First-principles data

Ag5Sn (C2); DFT-LDA (remark: doubtful: it includes the strain energy of another functional's geometry); formation energy: 0.0 eV per atom
Cu3Mo (Pmmm); r2SCAN+rVV10; formation energy: 0.2 eV per atom
Sc2SnTe (R3m); MS0; density of states within about 0.2 eV of the Fermi level: 0.344 states/eV per atom; mean Fermi velocity: 3.627 10⁵ m/s
Ag3Zn (Pm-3m); GGA-PBEsol; density of states within about 0.2 eV of the Fermi level: 0.270 states/eV per atom; mean Fermi velocity: 12.26 10⁵ m/s
HgPb5S6 (P-3m1); r²SCAN; volume: 26 Å³ per atom
Hf2MnPt4V (Cmmm), on the lattice of Mo2MnVPt4; r²SCAN; net magnetic moment: 0.7 μB per atom
IrSiY2 (Amm2), +1% uniaxial strain along [001]; r²SCAN; volume: 22 Å³ per atom
Mn3Nb2V (P4/mmm); HSE; computed band gap: 0.0 eV
AlMo3Zr2 (R-3m); SevenNet-0 (machine-learned potential); lowest optical phonon at the zone centre (negative if imaginary): 82.61 cm⁻¹
CInZr2 (R3m); r²SCAN (remark: without LO-TO splitting); highest zone-center phonon frequency: 567 cm⁻¹
LaO6Sr2Ta (C2/m); SevenNet-0 (machine-learned potential) (remark: without LO-TO splitting); highest zone-center phonon frequency: 739 cm⁻¹
PtPd2 (Cmcm), -1.5% uniaxial strain along [001]; rev-vdW-DF2; density of states within about 0.2 eV of the Fermi level: 1.957 states/eV per atom; energy relative to the unstrained cell: 0.866 meV/atom; uniaxial stress, positive in tension: -1.396 GPa
NiAs-type niobium monosulfide (P63/mmc), -1% uniaxial strain along [1-100]; r²SCAN; mean transverse strain: 0.327 %
MoNb3O6 (R3); GGA-PBEsol; volume: 11 Å³ per atom
HfTi2Ir9 (P-3m1); r²SCAN; density of states within about 0.4 eV of the Fermi level: 0.678 states/eV per atom; shear modulus (Hill average): 174.0 GPa; Young's modulus (Hill average): 440.8 GPa; highest zone-centre vibration of the computed cell: 254.6 cm⁻¹; energy of mixing from TiIr3 and HfIr3 in the Pm-3m structure: 9.261 meV/atom; Poisson's ratio (Hill average): 0.267
GeInTe2 (R-3m), +1.5% biaxial strain in the (0001) plane; BEEF-vdW; volume: 31 Å³ per atom
LiCa2SbO (P4/mmm); GGA-PBEsol; volume: 19 Å³ per atom
As2GaIn2Sb (Imm2); PET-OMAD-S (machine-learned potential); formation energy: -0.2 eV per atom
Hg3Te4Zn (Amm2); DFT-LDA; computed band gap: 0.0 eV
AlGa3P4 (P-43m); CAM-B3LYP; computed smallest direct gap: 5.009 eV
CaF2 (Fm-3m); HSE06+BSE; binding energy of the lowest direct exciton: 1.317 eV; energy of the lowest bright exciton: 8.380 eV; refractive index at 589 nm with excitons: 1.573 [expt.: exciton binding energy = 1 eV (single crystal, from exciton peak to conduction band bottom, spectra accuracy about 0.6 eV, X-ray emission/quantum yield spectra), refractive index = 1.434 (at 589 nm)]
Ba3HfO9Sn2 (P-3m1); GGA-PBEsol; computed band gap: 2.7 eV
CoFe3Ni (Cmcm); PET-OMat-S (machine-learned potential); bulk modulus: 166 GPa
Ba2IrO6Zn (Fm-3m), at 6 GPa; MACE-MPA-0 (machine-learned potential) (remark: not the ground state; without LO-TO splitting); highest zone-center phonon frequency: 694 cm⁻¹